Computed values

Formula	Space group	Case	Theory	Result	measured
calcite-type BInO3	R-3c, rhombohedral	-	PET-OMAD-S (machine-learned potential)	K0 161 GPa	bulk modulus = 158 GPa (synchrotron powder XRD in a diamond anvil cell at room temperature)
tetragonal Cs2F5MoO	I4mm, tetragonal	(001) plane strained biaxially by -2.4%	mBJ	net magnetic moment μ 0.11 μB/atom	-
orthorhombic CHf3N3Ti	Amm2, orthorhombic	-	MACE-MPA-0 (machine-learned potential)	volume 11.3 Å³/atom	-
monoclinic Cu2K2S4Th	C2/m, monoclinic	-	HSE06	volume 23.4 Å³/atom	-
rhombohedral As2Ba3Cd3H3Sb	R3, rhombohedral	-	PET-OMAD-S (machine-learned potential)	volume 23.3 Å³/atom	-
rhombohedral LiO6PbScSn	R3, rhombohedral	-	HSE06	theoretical band gap Eg 2.96 eV	-
monoclinic ordered Sn0.25Si0.125Ge0.625	Cm, monoclinic	-	vdW-DF3-opt2	theoretical band gap Eg 0.00 eV	-
linzhiite (FeSi2)	-	-	HSEsol	volume 11.8 Å³/atom	volume = 12.47 Å³/atom (diffraction)
orthorhombic In5Sn	Cmmm, orthorhombic	-	PBEsol	ρ(300 K) 13.7 μΩ·cm	-
MgCd3Te4	P-43m	-	r2SCAN	formation energy -0.69 eV atom⁻¹	-
tetragonal ordered Pd4Te0.5S0.5	P-4, tetragonal	-	r2SCAN	volume 16.0 Å³/atom	-
monoclinic Cl2CsI2KPd	P2/m, monoclinic	-	WC	harmonic mean of the directional hole effective masses 1.633 m_e	-
MgCdHg2S4	Cm	-	MACE-MPA-0 (machine-learned potential)	lowest zone-center optical phonon frequency (negative if imaginary) 27.94 1/cm	-
tetragonal Br4Rb2Se	I4/mmm, tetragonal	-	SG4	volume 38.7 Å³/atom	-
orthorhombic Cu2TaTi	Pmmm, orthorhombic	in the TiTaAl2 lattice	LDA (VWN)	theoretical band gap Eg 0.00 eV	-
orthorhombic AlGa2NP2	Imm2, orthorhombic	-3% (001) biaxial strain, out-of-plane dimension fixed	PBEsol	theoretical band gap Eg 0.21 eV	-